Simulation summary

a learned potential, at 300 K with vibrations, on a structure that the potential relaxed and DFT didn't run on B1 lanthanum monoantimonide finished: volume at 300 K with vibrations by a learned potential = 34.33 Å³ per atom [measured: volume = 33.93 Å³/atom (diffraction)]
a learned potential, at 300 K with vibrations, on a structure that the potential relaxed and DFT didn't run on Al2Ag2Te3S (C2) finished: volume at 300 K with vibrations by a learned potential = 27.47 Å³ per atom
a learned potential, at 300 K with vibrations, on a structure that the potential relaxed and DFT didn't run on MnBa2Te3 (Pnma) finished: volume at 300 K with vibrations by a learned potential = 36.45 Å³ per atom [measured: volume = 36.36 Å³/atom (diffraction)]